Calculated properties

## alpha-SnO (P4/nmm)
LDA results
remark: doubtful: the gap is so narrow that the bands may be crossed or inverted
calculated smallest direct gap: 1.859 eV
experimental value: smallest direct gap = 2.5 eV

## ordered Mg₀.₂₅Zn₀.₇₅O (P3m1)
r²SCANh results
calculated smallest direct gap: 2.579 eV
experimental value: Mg0.25Zn0.75O (alloy, wurtzite, P63mc): band gap = 3.8 eV (film, 300 K, optical absorption)

## ordered Sc₀.₂₅Al₀.₇₅N (P-43m), on the lattice of GaAl3N4
GW (G₀W₀@PBE) results
calculated smallest direct gap: 4.888 eV

## BaCaF4 (P4/mmm), +2% biaxial strain in the (001) plane
LDA results
calculated smallest direct gap: 6.335 eV